{"formula": "monoclinic ScCa2F7", "sg": "P21/c", "xc": "DFT-r2SCAN", "E_g (r2SCAN, no SOC) [eV]": 7.20}
{"formula": "Ba2InGaO5", "sg": "Cmc21", "xc": "DFT-r2SCAN", "E_g (r2SCAN, no SOC) [eV]": 2.76}
{"formula": "tetragonal HfRa2Se4", "sg": "I4/mmm", "xc": "DFT-r2SCAN", "E_g (r2SCAN, no SOC) [eV]": 0.95}
{"formula": "monoclinic AcO2H2Cl", "sg": "P21/m", "xc": "DFT-r2SCAN", "E_g (r2SCAN, no SOC) [eV]": 5.55}
{"formula": "epsilon-silver vanadium oxide", "xc": "DFT-r2SCAN", "E_g (r2SCAN, no SOC) [eV]": 0.82, "experiment": "Ag2V4O11 (C2/m): band gap 2.0 eV (nanostructure, diffuse reflectance)"}
{"formula": "rhombohedral PaCsF6", "sg": "R-3", "xc": "DFT-r2SCAN", "E_g (r2SCAN, no SOC) [eV]": 4.87}
{"formula": "monoclinic Rb5CsH6", "sg": "C2/m", "xc": "DFT-r2SCAN", "E_g (r2SCAN, no SOC) [eV]": 3.12}
{"formula": "AgAsS2", "sg": "C2/c", "xc": "DFT-r2SCAN", "E_g (r2SCAN, no SOC) [eV]": 0.82, "experiment": "AgAsS2 (phase not stated): band gap 2.08 eV (295 K, indirect, polarization perpendicular to crystal axis, indirect absorption edge)"}
{"formula": "monoclinic C16H16NOP", "sg": "P21", "xc": "DFT-r2SCAN", "E_g (r2SCAN, no SOC) [eV]": 3.31}
{"formula": "tetragonal potassium hexabromotellurate", "xc": "DFT-r2SCAN", "E_g (r2SCAN, no SOC) [eV]": 2.31, "experiment": "K2TeBr6 (P21/c): optical gap 2.17 eV (optical)"}
{"formula": "rhombohedral BiLuTe3", "sg": "R3m", "xc": "DFT-r2SCAN", "E_g (r2SCAN, no SOC) [eV]": 1.28}
{"formula": "CaAl2O4", "sg": "P21/m", "xc": "DFT-r2SCAN", "E_g (r2SCAN, no SOC) [eV]": 5.70}